Calculated properties

Mo10W (No. 12); MACE-MPA-0 (machine-learned potential); volume per atom 15.7 Å^3/atom
SnLa2SrO6 (No. 14); r2SCAN+D3(BJ); volume per atom 15.5 Å^3/atom
InAl3N4 (No. 221); DFT (PBEsol); volume per atom 9.6 Å^3/atom
Eu3BaH4Cl4 (No. 107); DFT (PBEsol); volume per atom 18.7 Å^3/atom
Ga4Pd4Y3 (No. 71); PET-MAD-S 1.6 (machine-learned potential); volume per atom 18.8 Å^3/atom
La3Ba (No. 123); r2SCAN+SOC; volume per atom 41.8 Å^3/atom
InZnSiN3 (No. 9); DFT (PBEsol); volume per atom 11.8 Å^3/atom
CdZn2Ru6La6 (No. 71); DFT (r2SCAN); volume per atom 22.1 Å^3/atom
PdBaTe (No. 43); DFT (PBEsol); volume per atom 28.4 Å^3/atom
BiSb3 (No. 166); DFT (PBEsol); volume per atom 31.3 Å^3/atom
CuZnLi5 (No. 5); r2SCAN+D3(BJ); volume per atom 14.5 Å^3/atom
LuNiAl2 (Cmcm); SevenNet-l3i5 (machine-learned potential); volume per atom 17.1 Å^3/atom
Ti4C2O (No. 12); r2SCAN+D3(BJ); volume per atom 11.1 Å^3/atom
PdNiGe2 (No. 31); DFT (PBEsol); volume per atom 14.5 Å^3/atom
SnGe4S4Te (No. 160); PET-OMAD-S (machine-learned potential); volume per atom 21.5 Å^3/atom
Ti3N4 (No. 62); PET-OMAD-S+D3(BJ) (machine-learned potential); volume per atom 9.5 Å^3/atom
CaMg4Ag2 (P42/mnm); DFT (PBEsol); volume per atom 22.4 Å^3/atom
Sn2Pb3S4Se (No. 107); r2SCAN+rVV10; volume per atom 26.1 Å^3/atom
AgScFr2Cl6 (No. 225); DFT (PBEsol); volume per atom 27.9 Å^3/atom
NaGaTe2 (C2/m); DFT (PBEsol); volume per atom 26.9 Å^3/atom
ZnAg2Sr (No. 160); DFT (PBEsol); volume per atom 23.5 Å^3/atom
Rb4CsI5 (No. 71); PET-OMat-S (machine-learned potential); volume per atom 54.3 Å^3/atom
Ga2Al2InSb5 (No. 44); DFT (LDA); volume per atom 28.9 Å^3/atom
GaZr2 (No. 194); DFT (PBEsol); volume per atom 19.3 Å^3/atom; vs measured: GaZr2 (I4/mcm): volume = 20.39 Å³/atom (diffraction)